DFT results

orthorhombic K₂MgGe₄ (Fddd, No. 70) | r2SCAN | cell volume per atom 33.0 Å³ per atom
cubic TaCo₅ (F4̄3m, No. 216) | r2SCAN | largest atomic magnetic moment 1.80 μ_B | J_s 1.24 T | absolute value of the spin polarization at E_F 56 % | ferromagnetic stabilization energy relative to the lowest competing magnetic order 74.1 meV per magnetic atom
trigonal TlLuF₄ (P3₁21, No. 152) | HSE06 | computed smallest valence-to-conduction band separation at the same k-point 5.65 eV | computed band gap with SOC 5.41 eV | density 7.44 g/cm^3 | E_compound − E_competing phases 8 meV atom⁻¹
Cs2SrMgBi2 (Ibam) | r2SCAN+rVV10 | shear modulus μ 8 GPa | elastic modulus (E) 21 GPa
tetragonal PrNi₂Ge₂ (P4/nmm, No. 129) | PBE | formation enthalpy -0.68 eV per atom
Ga2SO2(SO4)2F2 (P1) | r2SCAN+rVV10 | computed bandgap 3.86 eV
monoclinic Na₂LiYF₆ (P2₁/c, No. 14) | r2SCAN | formation enthalpy -3.54 eV per atom
rhombohedral La₄Zr₃O₁₂ (R3, No. 146) | r2SCAN | computed smallest valence-to-conduction band separation at the same k-point 4.15 eV
triclinic CaFe₁₁O₁₆ (P1, No. 1) | r2SCAN+U (remark: the magnetic order is undecided) | largest atomic magnetic moment 3.98 μ_B | J_s 0.00 T | ferromagnetic stabilization energy relative to the lowest competing magnetic order -121 meV per magnetic atom
K2CuXeO6 (C2/m) | r2SCAN | magnetic moment 0.00 μ_B/atom
orthorhombic Rb₂O₂ (Immm, No. 71) | DD-r2SCANH with spin-orbit coupling | bandgap difference (lowest direct − fundamental, DD-r2SCANH) 0.08 eV
cubic Fe₃Si (Pm3̄m, No. 221) | PBE | magnetic moment 1.55 μ_B/atom; vs experiment: Fe3Si (Fm-3m): saturation moment per atom = 1.2 μB (saturation magnetization)
CsCrVF6 (Imma) | r2SCAN | magnetic moment 0.67 μ_B/atom
tetragonal LaB₄ (P4/mbm, No. 127) | r2SCAN | formation enthalpy -0.62 eV per atom
ferroelectric LiNbO3 (R3c) | HSE06 | computed smallest valence-to-conduction band separation at the same k-point 5.16 eV | density 4.66 g/cm^3 | E_compound − E_competing phases -27 meV atom⁻¹; vs experiment: smallest direct gap = 3.8 eV (single crystal, optical absorption), density = 4.64 g/cm³ (trigonal 3m, single crystal)
β-KBiP₂Se₆ | PBE+D3 | density 4.96 g/cm^3